DFT results

At the DFT-PBEsol level, the (11-20) facet of gallium aluminum arsenide GaAlAs2 [P3m1, trigonal] (thickness t = 12.0 Å) shows an ionization potential of 5.22 eV.

According to rev-vdW-DF2, the (100) facet of Ge3 Si2 Sn1 [Pmn2_1, orthorhombic] (6.2 Å thick hydrogen-passivated film) has an ionization potential of 4.91 eV.

According to DFT-PBE, the (11-20) facet of cesium potassium bromide CsKBr2 [R-3m, rhombohedral] (thickness t = 5.0 Å) has an ionization potential of 5.66 eV.

At the DFT (LDA) level, the (11-20) facet of As1 Ga3 P1 Sb1 [P3m1, trigonal] (thickness t = 8.2 Å) shows an ionization potential of 4.97 eV.

At the DFT-PBEsol level, the (11-20) surface of Zn5S2Se2Te [R3m] (7.9 Å film) shows an ionization potential of 5.56 eV.

At the DFT-r2SCAN level, the (11-20) facet of indium gallium phosphide InGaP2 [P3m1, trigonal] (thickness t = 8.0 Å) shows an ionization potential of 5.65 eV.

At the DFT (LDA) level, the (11-20) facet of rhombohedral Al4C3 (thickness t = 5.0 Å) shows an ionization potential of 4.74 eV.

At the PBE+U level, the (100) surface of rutile TiO2 [P42/mnm] (11.5 Å film) shows an ionization potential of 7.59 eV. Experiment gives TiO2 (P42/mnm) an ionisation energy of 8 eV ((110) face).

At the DFT (LDA) level, the (010) facet of thallium gallium aluminum phosphide TlGaAlP3 [Imm2, orthorhombic] (thickness t = 8.0 Å) shows an ionization potential of 5.28 eV.

At the WC level, the (10-11) facet of C [R-3, rhombohedral] (13.4 Å thick hydrogen-passivated film) shows an ionization potential of 3.84 eV.

At the DFT (LDA) level, a free-standing 2D crystal of orthorhombic GeSe (2L) shows an ionization potential of 4.43 eV. Experiment gives GeSe (orthorhombic layered, Pnma) an ionisation energy of 5.48 eV (XPS).

At the DFT-PBE level, a free-standing 2D crystal of Pd1 Pt2 S5 Se1 (remark: doubtful) shows an ionization potential of 6.27 eV.

At the HSE06@PBE level, the (010) facet of Al1 As1 In1 P1 [Cc, monoclinic] (thickness t = 4.1 Å) shows an ionization potential of 5.95 eV.

According to PBEsol+D3(BJ), the (11-20) facet of Al1 B1 N2 [P3m1, trigonal] (thickness t = 4.3 Å) has an ionization potential of 5.01 eV.

According to PBE+D3(BJ), the (010) facet of Br2 Cl1 Cs1 Ge1 [Cm, monoclinic] (thickness t = 4.0 Å) has an ionization potential of 5.73 eV.

At the DFT-r2SCAN level, the (001) facet of diamond cubic Si [Fd-3m, cubic] (9.6 Å thick hydrogen-passivated film) shows an ionization potential of 5.27 eV.

According to DFT-PBE, the (001) surface of MgSiO3 [C2/m] (11.1 Å film) has an ionization potential of 6.07 eV.

At the DFT-PBE level, a sheet of Bi6SeS2Te6 shows an ionization potential of 4.69 eV.

At the MS2 level, a free-standing 2D crystal of CdCl2-type CdBr2 [R-3m, rhombohedral] (2L) shows an ionization potential of 7.46 eV.

According to PBE+D3(BJ), a free-standing 2D crystal of indium gallium selenide InGaSe2 [R3m, rhombohedral] (2L) (remark: doubtful) has an ionization potential of 5.37 eV.

According to PBE+D2, a free-standing 2D crystal of silver copper fluoride AgCuF4 [P2_1/c, monoclinic] (1-layer slab) has an ionization potential of 7.34 eV.

At the HSE06@PBE level, the (11-20) surface of YAlO3 [R-3c] (5.3 Å film) shows an ionization potential of 7.62 eV.

According to DFT-PBEsol, the (100) facet of hafnium tin sulfide HfSnS4 [P2_1, monoclinic] (thickness t = 6.2 Å) has an ionization potential of 6.63 eV.

According to PBE+D3(BJ), the (110) facet of chalcopyrite ZnGeP2 [I-42d, tetragonal] (thickness t = 7.8 Å) has an ionization potential of 5.32 eV.

At the HSE06@PBE level, the (100) facet of Ge5 Si1 [I-4m2, tetragonal] (8.0 Å thick hydrogen-passivated film) shows an ionization potential of 4.79 eV.

According to HSEsol, the (11-20) facet of Cd2 Hg1 Se1 Te2 [P3m1, trigonal] (thickness t = 9.0 Å) has an ionization potential of 5.79 eV.

At the PBE+D3(BJ) level, the (11-20) facet of cadmium zinc telluride CdZnTe2 [P3m1, trigonal] (thickness t = 9.0 Å) shows an ionization potential of 5.42 eV.

At the DFT-PBE level, the (110) facet of strontium calcium fluoride SrCa2F6 [Immm, orthorhombic] (thickness t = 13.0 Å) shows an ionization potential of 7.86 eV.

At the HSE06@PBE level, the (11-20) surface of MgZnO2 [R3m] (9.8 Å film) shows an ionization potential of 7.01 eV.

At the DFT-r2SCAN level, the (11-20) facet of Br1 Cl1 Cu1 Li1 [P3m1, trigonal] (thickness t = 9.7 Å) shows an ionization potential of 5.29 eV.

At the HSE06@PBE level, a sheet of Ga2TeSe [P63mc] (2 layers) (remark: doubtful) shows an ionization potential of 5.85 eV.

According to DFT-HSE06, a free-standing 2D crystal of hafnium sulfide HfS2 [P6_3/mmc, hexagonal] (2L) has an ionization potential of 7.29 eV.